Q: What does Tersoff (force field) give for B3 zinc(II) oxide (under +5.4% shear between [001] and [110]) (remark: without LO-TO splitting)?
A: The highest optical phonon frequency at Γ is 666 cm⁻¹.
When ZnO (P63mc) is measured, the highest zone-centre phonon is 552 cm⁻¹ (the silent B1 mode, at 10 K, by inelastic neutron scattering, on a single crystal).

Q: What does DFT-PBEsol give for tetragonal titanium dihydride (remark: without LO-TO splitting)?
A: The highest optical phonon frequency at Γ is 1372 cm⁻¹.